Simulation summary

Calculations on Cs2AgScI6 (I4/m) with r2SCAN yield a ΔH_f of -1.37 eV atom⁻¹.
With r2SCAN, we obtain for Sr2MgSi2 (P4/mbm) a crystal density of 3.14 g/cc, an energy above the lowest-energy combination of other phases of 128 meV/atom, a cohesive energy of 3.30 eV atom⁻¹ and a D(E_F) of 0.53 per eV per atom.
Calculations on the (10-11) surface of alpha-quartz-type GaAsO4 (P3121) with r2SCAN yield a specific surface energy of 0.95 J m⁻².
With r²SCAN+rVV10, we obtain for LiSn2O3(OH)3 (Cm) a ΔH_f of -1.64 eV atom⁻¹.
With r2SCAN, we obtain for He_i in Sc5Ta2N8 (C2/m) a binding energy for single-He insertion of -0.66 eV, an effective volume of one added helium atom of 1.8 Å^3 and a total magnetic moment of the cell with one extra He atom relative to the pristine cell of 0.00 μB.
With r2SCAN, we obtain for La4FeIr5 (C2) a ΔH_f of -0.60 eV atom⁻¹.
Calculations on technetium(III) bromide (Pmmn) (nonmagnetic calculation) with r²SCAN+rVV10 yield a calculated VBM–CBM gap of 0.00 eV.
With r²SCAN+rVV10, we obtain for Hg2(S3)(SO4) (P-1) a crystal density of 5.49 g/cc, an energy above the lowest-energy combination of other phases of 63 meV/atom and a cohesive energy of 3.23 eV atom⁻¹.
Calculations on ThNi (Cmcm) with r2SCAN (remark: the magnetic order is undecided) yield a maximum magnetic moment on an individual atom of 0.04 μB, a magnetic polarization J of 0.03 T and an abs(P(E_F)) of 17 %.
With HSE06, we obtain for β-divanadium pentoxide a calculated minimum direct energy gap of 3.22 eV. Experiment gives V2O5 (Pmmn) a smallest direct gap of 2.3 eV (powder, diffuse reflectance).
Calculations on RbCu9HgMnSb4S13 (C2) with HSE06 yield a calculated minimum direct energy gap of 2.12 eV, a crystal density of 4.84 g/cc and an energy above the lowest-energy combination of other phases of 46 meV/atom.
With r²SCAN+rVV10, we obtain for Cu_i in K2HgTiTe4 (I-42m) a binding energy for single-Cu insertion of -0.69 eV, an effective volume of one added copper atom of 17.6 Å^3 and a total magnetic moment of the cell with one extra Cu atom relative to the pristine cell of 1 μB.